Calculated properties

Formula & Symmetry & System & Functional & Remark & Result & experimental value \\
\hline
CuMo₄Nb₅ & P4/mmm & (101) surface plane, 9.4 Å thin film & r2SCAN+SOC & - & work function Φ 3.57 eV & - \\
CuBa₂Ge₂O₇ & P4̄2₁m & - & r2SCAN & - & E_f -2.22 eV atom⁻¹ & - \\
TlHgCl & P4/nmm & - & r2SCAN & - & E_f -0.76 eV atom⁻¹ & - \\
Fe₂P₂O₇ & C2/m & - & MACE-MPA-0 (machine-learned potential) & doubtful: it relaxed to a cell whose proportions differ from the given one's by over 8% & volume 11.5 Å³ per atom & Fe2P2O7 (P21/c): volume = 10.37 Å³/atom (296 K, diffraction) \\
AuLaN & P4/nmm & (100) surface plane, 7.3 Å thin film & PET-OMat-S (machine-learned potential) & - & surface energy per unit area 1.01 J/m2 & - \\
Hf₄N₅ & I4/m & point defect B(N) (4-fold site), substituted fraction x = 1/20 & vdW-DF & - & density of states within about 0.4 eV of the Fermi energy 0.193 states/eV per atom & - \\
USrO₄ & R3̄m & (112̄0) surface plane, 3.9 Å thin film & r2SCAN & - & calculated smallest direct gap 2.468 eV & - \\
Mg2Pt4AlSi3 & P-4m2 & - & MN15-L & - & density of states within about 0.4 eV of the Fermi energy 0.388 states/eV per atom & - \\
TcSrO₃ & Imma & neutral point defect V(O) (5-fold site), supercell size: 30 atoms, reference: pure elements & r2SCAN+D3(BJ) & - & E_f 4.18 eV & - \\
Zn₄Cd₃Te₇ & P1 & neutral point defect V(Te) (site 2 of 7), 42-atom supercell & DD-r2SCANH & - & calculated widest band gap in the vicinity of the Fermi level 2.268 eV; calculated occupied-unoccupied gap 2.268 eV & - \\
ordered Sc₂Se₁.₅Te₁.₅ & C2/m & - & vdW-DF-cx & - & calculated band-gap energy 0.39 eV & - \\
NbSr₃LiO₆ & R3̄c & point defect Pt(Li), substituted fraction x = 1/4 & HSE06 & doubtful: it includes the strain energy of another functional's geometry & energy of substitution 4.22 eV & - \\
Hf2SnS5Se & Cm & sheet, 2 layers & HSE06+D3(BJ) & doubtful & IP 6.88 eV & - \\
WGe₂ & I4/mmm & - & HSE06 & - & density of states within about 0.4 eV of the Fermi energy 0.147 states/eV per atom & - \\
Ga₂In₂Se₃Te & Pm & 2D sheet, N = 3 layers & vdW-DF2 & doubtful & electron affinity 5.66 eV & - \\
SnZnBa & P6₃/mmc & (112̄0) surface plane, 9.3 Å thin film & PBEsol & - & IP 3.17 eV & - \\
W₃Se₄STe & P1 & - & r2SCAN+D3(BJ) & - & E_f -0.57 eV atom⁻¹ & - \\
Al₂In₄NP₅ & Pm & - & vdW-DF-cx & - & calculated occupied-unoccupied gap 0.049 eV & - \\
Pd₃Pt₄ & Immm & (100) surface plane, 4.1 Å thin film & PBEsol & - & density of states within about 0.2 eV of the Fermi energy 2.640 states/eV per atom & - \\
MoRh2 & Pnma & Pt substituting for Rh (site 1 of 2), 1 in 16 & r2SCAN & - & energy of substitution -0.18 eV & - \\
Zn₃Ca₂Ge & Pmc2₁ & (110) surface plane, 7.6 Å thin film & BEEF-vdW & doubtful: it includes the strain energy of another functional's geometry & surface energy per unit area 0.98 J/m2 & - \\
Ni₂Ti₃Zr₂ & C2/m & - & PBEsol & - & density of states within about 0.2 eV of the Fermi energy 1.211 states/eV per atom; Voigt–Reuss–Hill shear modulus 35.22 GPa; VRH Young's modulus 97.12 GPa; ν (Hill average) 0.379; isotropic aggregate V_P 5.325 km/s; aggregate shear-wave velocity V_S 2.353 km/s & - \\
Ag2AuGaF6 & C2/m & neutral Ag interstitial, 30-atom cell & PBEsol & - & maximum host-atom displacement 0.667 angstrom & - \\
Co2PdSi2 & P4/mbm & - & PBEsol & without LO-TO splitting & highest phonon wavenumber at q = 0 (without LO–TO splitting) 427 cm-1 & - \\